When Au3Fe (I4/mmm) is calculated with DFT (PBEsol), the volume per atom is 15.9 Å³ per atom.

We ran MACE-MPA-0 (machine-learned potential) on Ba2S6SnTi (Fm-3m) and found that its volume per atom is 24.0 Å³ per atom.

We ran DFT (PBEsol) on SnSiGe2 (Pmm2) (at 1.5 GPa) and found that its volume per atom is 24.3 Å³ per atom.

When CaGaIrSi (R3m) is calculated with PET-OMAD-S (machine-learned potential), the volume per atom is 19.4 Å³ per atom.

We ran r2SCAN+D3(BJ) on O1-NiO2 (P-3m1) (-0.75% uniaxial strain along [1-100]) and found that its volume per atom is 9.7 Å³ per atom.

We ran r2SCAN meta-GGA on ilmenite (FeO3Ti) and found that its volume per atom is 10.3 Å³ per atom. In the lab, it shows a volume of 10.53 Å³/atom (diffraction).

We ran N12 on Hf2InGa (Amm2) and found that its volume per atom is 19.7 Å³ per atom.

We ran MACE-MPA-0 (machine-learned potential) on CdTlGaSe2Te2 (C2) and found that its volume per atom is 33.1 Å³ per atom.

We ran MS-B86bl on CuPdV3 (I4mm) and found that its volume per atom is 13.2 Å³ per atom.

We ran PET-OMat-S+D3(BJ) (machine-learned potential) on ZrSn2S5Se (P3m1) and found that its volume per atom is 22.9 Å³ per atom.

We ran BEEF-vdW on AsC2Hf4Se (P-6m2) and found that its volume per atom is 16.0 Å³ per atom.

When Y2SiTe (I41/amd) is calculated with DFT-LDA, the volume per atom is 25.4 Å³ per atom.

We ran DFT (PBEsol) on Zr2N2Se (P63/mmc) (-1% biaxial strain in the (0001) plane) and found that its volume per atom is 14.8 Å³ per atom.

When HgTe (F-43m) (-1.5% biaxial strain in the (001) plane) is calculated with DFT-LDA, the volume per atom is 33.3 Å³ per atom. Experimentally, unstrained HgTe (F-43m) has a volume of 34.01 Å³/atom (diffraction).

We ran r2SCAN meta-GGA on Cs2AgBiCl6 double perovskite (Fm-3m) and found that its volume per atom is 31.6 Å³ per atom. Experiment gives Cs2AgBiCl6 (Fm-3m) a volume of 31.43 Å³/atom (293 K, diffraction).

We ran r2SCAN meta-GGA on CaO2 (Immm) (at 5 GPa) and found that its volume per atom is 12.3 Å³ per atom.

We ran r2SCAN meta-GGA on AlMn2Si (I4mm) and found that its volume per atom is 12.7 Å³ per atom.

When Ag2CaSiTe4 (I-42m) is calculated with r2SCAN meta-GGA, the volume per atom is 33.1 Å³ per atom.

We ran DFT (PBEsol) on MoRh2W (I4/mmm) and found that its volume per atom is 14.3 Å³ per atom.

We ran r2SCAN+D4 on BeCdSe2 (P-4m2) and found that its volume per atom is 22.2 Å³ per atom.

We ran r2SCAN meta-GGA on CdHf3N4 (Pm-3m) and found that its volume per atom is 11.9 Å³ per atom.

When In6N5As (P31m) is calculated with GFN1-xTB (tight binding), the volume per atom is 18.5 Å³ per atom.

We ran DFT (PBEsol) on CaGe2In2 (P-3m1) and found that its volume per atom is 24.4 Å³ per atom.

We ran r2SCAN meta-GGA on Au2GePd2Si3Sr2 (C2) and found that its volume per atom is 19.5 Å³ per atom.

We ran r2SCAN meta-GGA on cubic perovskite CaCl3Rb and found that its volume per atom is 31.0 Å³ per atom.

We ran GFN1-xTB (tight binding) on Al2As4BGa (P3m1) and found that its volume per atom is 20.0 Å³ per atom.

When NbW3 (P4/mmm) is calculated with OFR2, the volume per atom is 16.1 Å³ per atom.

We ran DFT (PBEsol) on Al6Sc2Zr (P6/mmm) and found that its volume per atom is 17.8 Å³ per atom.

We ran DFT (PBEsol) on Ag2AuRbS2 (C2/m) (-0.8% biaxial strain in the (010) plane) and found that its volume per atom is 27.2 Å³ per atom.

We ran DFT-LDA on Ag2HgSSnTe3 (Cm) and found that its volume per atom is 29.7 Å³ per atom.

When GeSn7 (Cm) (at 6 GPa) is calculated with r2SCAN meta-GGA, the volume per atom is 30.3 Å³ per atom.

When O6Pb3Sn (R-3) is calculated with PBEsol0, the volume per atom is 13.9 Å³ per atom.